Computed values

CaTe (P63/mmc)
functional: PET-OMat-S (machine-learned potential)
average volume per atom: 33.2 Å^3/atom
measured: CaTe (Fm-3m): volume 31.93 Å³/atom (diffraction)

AuPd4In3 (P-6m2), P = 5 GPa
functional: GGA-PBEsol
average volume per atom: 17.3 Å^3/atom

Co2ZrSi2 (I4/mmm), -1.5% (001) biaxial strain
functional: PET-OMAD-S (machine-learned potential)
average volume per atom: 12.9 Å^3/atom

tetragonal germanium dioxide, +2.25% (110) biaxial strain
functional: GGA-PBE
average volume per atom: 10.1 Å^3/atom
measured: unstrained GeO2 (P42/mnm): volume 9.26 Å³/atom (diffraction)

MnFeNi2 (C2/m)
functional: MEAM (force field)
remark: not the ground state
average volume per atom: 11.6 Å^3/atom

InGaAl2N4 (P-6m2), at 4 GPa
functional: PBE+D3(BJ)-ATM
average volume per atom: 11.4 Å^3/atom

PdNi6 (Immm)
functional: MEAM (force field)
average volume per atom: 11.6 Å^3/atom

NaAgSe (P4/nmm), +0.75% (001) biaxial strain
functional: r2SCAN meta-GGA
average volume per atom: 21.8 Å^3/atom

InAl2GaS6 (R3), +1.2% (11-20) biaxial strain
functional: DFT-LDA
average volume per atom: 18.3 Å^3/atom

CuH2AsO4 (Pna21), -0.5% [010] uniaxial strain
functional: GGA-PBE
average volume per atom: 12.9 Å^3/atom

Hf3MoN2 (Amm2)
functional: GGA-PBEsol
average volume per atom: 14.3 Å^3/atom

PtAs2 (platinum diarsenide) (P-3m1)
functional: PBE+D3(BJ)
average volume per atom: 18.0 Å^3/atom
measured: PtAs2 (Pa-3): volume 17.70 Å³/atom (diffraction)

ordered Ge0.7Si0.3 (R3m), -3% [11-20] uniaxial strain
functional: PET-OMAD-S (machine-learned potential)
average volume per atom: 21.5 Å^3/atom

Cu2TlSe2 (I4/mmm), +2.4% (100) biaxial strain
functional: GGA-PBEsol
average volume per atom: 20.8 Å^3/atom

rutile chromium dioxide, +1.5% [001] uniaxial strain
functional: GGA-PBEsol
average volume per atom: 9.4 Å^3/atom
measured: unstrained CrO2 (P42/mnm): volume 9.50 Å³/atom (diffraction)

In3Al3N5P (P3m1), +0.75% biaxial strain in the (0001) plane
functional: GGA-PBEsol
average volume per atom: 14.5 Å^3/atom

AlN (P63/mmc), at 3 GPa
functional: rev-vdW-DF2
average volume per atom: 14.0 Å^3/atom
measured: AlN (P63mc) at ambient pressure: volume 10.43 Å³/atom (diffraction)

Ba3Ca3GaBiO2 (P-4m2)
functional: LAK
average volume per atom: 28.3 Å^3/atom

YInGa2N4 (P2/m)
functional: GGA-PBEsol
average volume per atom: 11.4 Å^3/atom

LuAl3O6 (R3), +0.8% [1-100] uniaxial strain
functional: PET-MAD-S 1.6+D3(BJ) (machine-learned potential)
average volume per atom: 9.5 Å^3/atom

Pb4Nb2O9 (P-3m1), P = 8 GPa
functional: SCAN
average volume per atom: 14.7 Å^3/atom

GaAlN2 (Cm), Cm order with 56% unlike pairs
functional: SevenNet-l3i5 (machine-learned potential)
average volume per atom: 11.2 Å^3/atom

Ca2TiZrO6 (P4/mmm), P = 8 GPa
functional: rigid-ion Morse (force field)
average volume per atom: 12.2 Å^3/atom

GeBiSbTe4 (R3m), -2% (0001) biaxial strain
functional: rev-vdW-DF2
average volume per atom: 31.3 Å^3/atom